* InYTeSe (112̄0) surface in #160, 6.3 Å film: HSE calculated band gap 1.7 eV
* NaCl-type MgSe: HSE calculated band gap 2.6 eV [expt.: MgSe (zinc blende, F-43m): band gap 4.05 eV (300 K)]
* MoWN₂ (100) surface in #44, 8.6 Å film: rev-vdW-DF2 calculated band gap 0.0 eV
* defect chalcopyrite Ga₂CdSe₄: HSE06@PBE calculated band gap 2.1 eV [expt.: band gap 2.43 eV (single crystal, photoelectric measurements)]
* AlIn₃TeSe₃ in #156: PBE+D3(BJ) calculated band gap 0.2 eV
* BiTeI in #186, atomically thin sheet, 4 layers: PBE0@PBE calculated band gap 1.6 eV [expt.: bulk BiTeI (P3m1): band gap 0.38 eV]
* baddeleyite-type TaNO (001) surface, 10.2 Å film: GGA-PBEsol calculated band gap 1.8 eV [expt.: bulk TaNO (P21/c): band gap 2.4 eV (powder, diffuse reflectance)]
* SnK₄SiO₆ in #11: HSE06@PBE calculated band gap 4.4 eV